{"compound": "delta-titanium hydride", "method": "DFT-LDA", "DOS near E_F (about ±0.2 eV) [states/eV per atom]": 0.558, "average band velocity magnitude at E_F [10⁵ m/s]": 1.959, "intraband plasma frequency ω_p (isotropic average) [eV]": 3.014, "ρ_0λ averaged over transport directions [10⁻¹⁶ Ω m²]": 10.41}
{"compound": "monteponite (cadmium oxide)", "measured": "volume 12.94 Å³/atom (diffraction)", "method": "DFT-LDA", "mean atomic volume [Å3/atom]": 12.6}
{"compound": "Ca3NSb", "space_group": "Pm-3m, no. 221", "method": "DFT-LDA", "lowest zone-centre optic mode frequency (negative when imaginary) [1/cm]": 116.4}
{"compound": "PtAu", "space_group": "P4/mmm", "method": "DFT (PBEsol)", "Voigt–Reuss–Hill shear modulus [GPa]": 41.31, "modulus of elasticity (Hill average) [GPa]": 116.9, "ω_max(Γ) of the simulation cell [1/cm]": 175.9, "enthalpy of mixing ΔH_mix with respect to pure Fm-3m platinum and Fm-3m gold [meV atom⁻¹]": 83.70, "Poisson's ratio from the Hill-averaged bulk and shear moduli": 0.414, "longitudinal sound velocity v_l (polycrystalline) [km/s]": 3.722}
{"compound": "fluorite-type platinum dialuminide", "space_group": "Fm-3m, no. 225", "method": "DFT (PBEsol)", "DOS near E_F (about ±0.2 eV) [states/eV per atom]": 0.392, "average band velocity magnitude at E_F [10⁵ m/s]": 9.924, "Voigt–Reuss–Hill shear modulus [GPa]": 41.78, "modulus of elasticity (Hill average) [GPa]": 114.0, "elastic stiffness constant C11 [GPa]": 186.8, "elastic stiffness constant C12 [GPa]": 116.0}
{"compound": "In3GaSb4", "space_group": "P-43m, no. 215", "method": "DFT (PBEsol)", "mean atomic volume [Å3/atom]": 33.1}
{"compound": "K2S (potassium sulfide)", "space_group": "Fm-3m, no. 225", "system": "at a pressure of 8 GPa", "method": "PBEsol on HSE06 bands + SOC", "isotropically averaged electron mobility μ_e at 300 K [cm²/(V s)]": 98.95}
{"compound": "TiRhAl2", "space_group": "P-6m2, no. 187", "method": "r2SCAN meta-GGA", "bulk elastic modulus [GPa]": 139}
{"compound": "wurtzite aluminum nitride", "space_group": "P6_3mc, no. 186", "system": "at a pressure of 1.5 GPa", "measured": "AlN (wurtzite, P63mc) at ambient pressure: band gap 6.2 eV (300 K, direct)", "method": "GW (G0W0 from PBEsol)", "calculated direct band gap [eV]": 5.838}
{"compound": "CsK2Sb (cesium potassium antimonide)", "space_group": "Fm-3m, no. 225", "system": "at a pressure of 4.5 GPa", "method": "DFT (PBEsol)", "lowest zone-centre optic mode frequency (negative when imaginary) [1/cm]": 74.85, "orientation-averaged phonon thermal conductivity at 300 K [W m⁻¹ K⁻¹]": 1.312, "mean κ_lat of the monoisotopic crystal at T = 300 K [W m⁻¹ K⁻¹]": 1.319}
{"compound": "rock-salt sodium fluoride", "space_group": "Fm-3m, no. 225", "measured": "Poisson's ratio 0.236 (isotropic average of measured elastic constants), longitudinal speed of sound 5.67 km/s (298 K), transverse speed of sound 3.33 km/s (cubic, single crystal, 298 K), Debye temperature 491.5 K (from elastic constants, ultrasonic elastic constants at low temperature)", "method": "DFT (PBEsol)", "Poisson's ratio from the Hill-averaged bulk and shear moduli": 0.234, "longitudinal sound velocity v_l (polycrystalline) [km/s]": 5.712, "transverse acoustic velocity v_T in polycrystalline form [km/s]": 3.365, "Debye temperature Θ_D from the average sound velocity [K]": 477.9}
{"compound": "rutile germanium dioxide", "system": "initial structure: rutile", "measured": "band gap 4.68 eV (rutile)", "method": "DFT-LDA", "calculated band-gap energy [eV]": 1.98}
{"compound": "CaRu2P2", "space_group": "I4/mmm", "method": "DFT (PBE)", "DOS near E_F (about ±0.2 eV) [states/eV per atom]": 0.284}
{"compound": "YAg2Al", "space_group": "Fm-3m, no. 225", "method": "LAK", "mean atomic volume [Å3/atom]": 20.8}
{"compound": "rock-salt zirconium carbide", "system": "+2.25% biaxial strain parallel to (001)", "measured": "unstrained ZrC (Fm-3m): resistivity 70 μΩ cm (298 K); unstrained ZrC (cubic, Fm-3m): resistivity 70 μΩ cm", "method": "r2SCAN meta-GGA", "basal-plane resistivity due to electron-phonon scattering at 300 K [micro-ohm cm]": 22.87, "phonon-limited resistivity along the c axis at 300 K [micro-ohm cm]": 20.36, "dimensionless electron–phonon coupling λ_el-ph": 0.225, "electronic mean free path at T = 300 K [nm]": 17.32}
{"compound": "InBP2", "space_group": "R3m, no. 160", "method": "DFT (PBEsol)", "elastic stiffness constant C33 [GPa]": 242.5, "elastic stiffness constant C44 [GPa]": 41.29, "Poisson's ratio from the Hill-averaged bulk and shear moduli": 0.288, "empirical Vickers hardness estimate [GPa]": 6.445, "longitudinal sound velocity v_l (polycrystalline) [km/s]": 5.729, "transverse acoustic velocity v_T in polycrystalline form [km/s]": 3.129}
{"compound": "AlSb (aluminum antimonide)", "space_group": "F-43m, no. 216", "system": "+4.5% biaxial strain parallel to (001)", "measured": "unstrained AlSb (F-43m): shear modulus 31.9 GPa, Poisson's ratio 0.268 (isotropic average of measured elastic constants); unstrained AlSb (zincblende, F-43m): Young's modulus 79.4 GPa (isotropic polycrystal average)", "method": "DFT (PBEsol)", "Voigt–Reuss–Hill shear modulus [GPa]": 27.59, "modulus of elasticity (Hill average) [GPa]": 68.43, "E_strained − E_unstrained [meV atom⁻¹]": 27.30, "direction-averaged in-plane stress σ_ip (positive for tension) [GPa]": 3.150, "Poisson's ratio from the Hill-averaged bulk and shear moduli": 0.240}
{"compound": "zinc-blende boron phosphide", "measured": "BP (F-43m): smallest direct gap 4.25 eV (film, photo- and electroreflectance)", "method": "HSE06@PBE", "calculated direct band gap [eV]": 4.308}
{"compound": "NiIr3", "space_group": "P4/mmm, no. 123", "method": "r2SCAN meta-GGA", "DOS near E_F (about ±0.2 eV) [states/eV per atom]": 1.001, "average band velocity magnitude at E_F [10⁵ m/s]": 4.548, "Voigt–Reuss–Hill shear modulus [GPa]": 193.7, "modulus of elasticity (Hill average) [GPa]": 486.9, "elastic stiffness constant C11 [GPa]": 623.6, "elastic stiffness constant C12 [GPa]": 170.8}
{"compound": "hexagonal cadmium selenide", "measured": "band gap 1.7 eV (300 K)", "method": "PBE0", "calculated direct band gap [eV]": 2.055}
{"compound": "LiPtAl2", "space_group": "Fm-3m, no. 225", "method": "DFT (PBEsol)", "elastic stiffness constant C44 [GPa]": 112.2, "Poisson's ratio from the Hill-averaged bulk and shear moduli": 0.282, "longitudinal sound velocity v_l (polycrystalline) [km/s]": 5.407, "transverse acoustic velocity v_T in polycrystalline form [km/s]": 2.980, "Debye temperature Θ_D from the average sound velocity [K]": 412.7}
{"compound": "TiAl (titanium aluminide)", "space_group": "P4/nmm, no. 129", "system": "superlattice with a 4 + 4 repeat", "method": "DFT (PBEsol)", "mean atomic volume [Å3/atom]": 16.3}
{"compound": "CuTlTe2", "space_group": "I-42d", "method": "PET-OMAD-S (machine-learned potential)", "elastic stiffness constant C44 [GPa]": 21.43, "Poisson's ratio from the Hill-averaged bulk and shear moduli": 0.345, "longitudinal sound velocity v_l (polycrystalline) [km/s]": 3.046, "transverse acoustic velocity v_T in polycrystalline form [km/s]": 1.482, "Debye temperature Θ_D from the average sound velocity [K]": 158.2}
{"compound": "InAlP2", "space_group": "P-4m2, no. 115", "system": "under uniaxial strain of -1.6% in the [110] direction", "method": "PET-OMat-S (machine-learned potential)", "mean atomic volume [Å3/atom]": 23.3}
{"compound": "2H-tin disulfide", "space_group": "P-3m1, no. 164", "system": "+2% equibiaxial strain in (0001), other strain components zero", "measured": "unstrained SnS2 (P-3m1): band gap 2.2 eV (298 K, direct)", "method": "HSEsol", "calculated band-gap energy [eV]": 1.88}
{"compound": "wurtzite SiGe", "system": "-2.4% biaxial strain parallel to (0001)", "measured": "Si0.5Ge0.5 (alloy, amorphous): optical gap 1.43 eV (film, hydrogenated a-Si,Ge:H, about 50 at.% Ge, magnetron sputtered, Tauc plot)", "method": "GW (G0W0 from PBE)", "calculated band-gap energy [eV]": 0.80}
{"compound": "AuBaAs", "space_group": "P-6m2, no. 187", "method": "SevenNet-0 (machine-learned potential)", "Voigt–Reuss–Hill shear modulus [GPa]": 17.34, "modulus of elasticity (Hill average) [GPa]": 46.36, "elastic stiffness constant C11 [GPa]": 88.58, "elastic stiffness constant C12 [GPa]": 52.28, "elastic stiffness constant C13 [GPa]": 28.83, "elastic stiffness constant C33 [GPa]": 53.97}
{"compound": "In2GaN3", "space_group": "I-4m2, no. 119", "method": "DFT (PBE)", "ΔH_f [eV/atom]": -0.03}
{"compound": "Sc2Co", "space_group": "I4/mcm", "measured": "volume 19.04 Å³/atom (diffraction)", "method": "PET-OMat-S (machine-learned potential)", "mean atomic volume [Å3/atom]": 18.7}
{"compound": "hexagonal tungsten carbide", "space_group": "P-6m2, no. 187", "method": "DFT (PBEsol)", "ρλ along the c-axis [10⁻¹⁶ Ω m²]": 27.83}
{"compound": "MgZnTe2", "space_group": "P-4m2, no. 115", "method": "DFT (PBEsol)", "lattice parameter along the a axis [Å]": 4.402, "unit cell dimension c [Å]": 6.319, "theoretical density [g/cm^3]": 4.676, "average nearest-neighbor distance [Å]": 2.680, "shortest Te–X distance (X in the first shell) [Å]": 2.650, "longest Te–neighbour distance in the first coordination sphere [Å]": 2.772}
{"compound": "PbGeSeTe", "space_group": "R3m, no. 160", "method": "PET-OMAD-S (machine-learned potential)", "remark": "without LO-TO splitting", "highest phonon wavenumber at q = 0 (without LO–TO splitting) [1/cm]": 153}